## PtSeTe, sheet
GGA-PBE results
remark: doubtful
electron affinity: 4.60 eV

## MgSn2I3Br3 (space group P31m), 1 + 1 superlattice
DFT-LDA results
formation energy from the elements: -1.09 eV atom⁻¹

## ZrNbN2 (space group C2/m)
r²SCAN results
DOS within ~0.4 eV of E_F: 0.349 states/eV per atom

## zinc-blende Si0.5Ge0.5, 1 + 1 superlattice
DFT-LDA results
bulk modulus B: 83 GPa

## PtPdGe2 (space group Pmc2_1)
r²SCAN results
theoretical band gap: 0.00 eV

## ScGaInN3 (space group Pc), 2 + 2 superlattice
GGA-PBE results
remark: doubtful: the cell isn't fully relaxed
m_h* (harmonic average over directions): 0.523 m0

## Cu6PdRhN2 (space group P4/mmm), 2 + 2 superlattice
GGA-PBE results
remark: doubtful
DOS within ~0.4 eV of E_F: 0.416 states/eV per atom

## ordered In0.5Ga0.5Te, two-dimensional (2D) nanosheet, two layers, turned 180°, Te over In
HSEsol results
theoretical minimum direct band gap: 1.519 eV

## molybdenum disulfide (MoS2), two-dimensional (2D) nanosheet, two layers, parallel, S over S
DFT-LDA results
interlayer binding energy of the bilayer: 0.124 J m⁻²

## MoWSe2Te2 (space group P-6m2), 1 + 1 superlattice
r²SCAN results
remark: doubtful: it includes the strain energy of another functional's geometry
formation energy from the elements: -0.38 eV atom⁻¹

## Rb2Au6P2IBr (space group P3m1), 1 + 1 superlattice
AM05 results
mean atomic volume: 30.4 Å3/atom

## NbTe4 (space group P4/mcc)
GGA-PBE results
mean atomic volume: 30.4 Å3/atom
experiment: volume 27.67 Å³/atom (diffraction)

## Zn3Cd3S2Se2Te2 (space group Pc), 2 + 2 superlattice
GGA-PBE results
mean atomic volume: 27.1 Å3/atom

## FeHgSb2 (space group P-3m1)
GGA-PBEsol results
magnetization M: 0.33 μ_B/atom

## MgZnSi2S6 (space group P1), 2 + 2 superlattice
GGA-PBE results
m_h* (harmonic average over directions): 1.720 m0

## Ti6BSi2 (space group P-62m)
PET-OMAD-S (machine-learned potential) results
formation energy from the elements: -0.69 eV atom⁻¹

## Hf2CN (space group P4/nmm), 4 + 4 superlattice
vdW-DF-cx results
remark: doubtful: the k-mesh, or the interpolation on it, may be too coarse
DOS within ~0.4 eV of E_F: 0.192 states/eV per atom

## InGaAl2N4 (space group Pm), 1 + 1 superlattice
MS2 results
theoretical band gap: 1.68 eV

## tin disulfide (SnS2), two-dimensional (2D) nanosheet, two layers, parallel, S over a deeper S
PBE+D3(BJ) results
electron affinity: 5.20 eV

## bismuth telluride (Bi2Te3), two-dimensional (2D) nanosheet
HSE results
theoretical band gap: 1.52 eV

## HfTaN2 (space group P-6m2)
GGA-PBEsol results
DOS within ~0.4 eV of E_F: 0.338 states/eV per atom

## Ti2NiCu (space group P4/nmm)
BLYP results
DOS within ~0.4 eV of E_F: 0.821 states/eV per atom

## CdHg2Zn3S6 (space group Cm)
Stillinger-Weber (force field) results
arithmetic mean of the Voigt and Reuss shear moduli: 31.34 GPa
Hill-averaged Young's modulus: 83.62 GPa
maximum zone-centre vibrational frequency of the computational cell: 449.3 cm^-1
Hill-averaged Poisson ratio: 0.334
longitudinal sound velocity v_l (polycrystalline): 4.737 km/s
isotropic aggregate V_S: 2.365 km/s

## Ga2AlAs2Sb (space group Imm2)
GGA-PBE results
lattice parameter along the a axis: 4.179 angstrom
b-axis length: 4.185 angstrom
c-axis length: 17.68 angstrom
density ρ: 4.705 g/cc
mean NN distance: 2.535 angstrom
mean bond length at the Ga site for 4-fold coordination: 2.550 angstrom